| formula | symmetry | theory | result | observed |
|---|---|---|---|---|
| AlN3ScY | P3m1 | PET-OMat-S+D3(BJ) (machine-learned potential) | min. optical phonon freq. at Γ (imag. as negative) 147.1 cm-1 | - |
| purple plague (AuAl2) | Fm-3m | PBE+D3 | cell volume per atom 17.8 Å^3/atom | volume = 18.00 Å³/atom (diffraction) |